DFT results

When PdSiSe (P213) is calculated with r²SCAN+rVV10, the atomic volume is 17.6 Å3/atom.

In experiments on CaCuIn2 (Cmcm), the volume is 22.09 Å³/atom (diffraction). We ran r²SCAN on CaCuIn2 (Cmcm) and found that its atomic volume is 22.1 Å3/atom.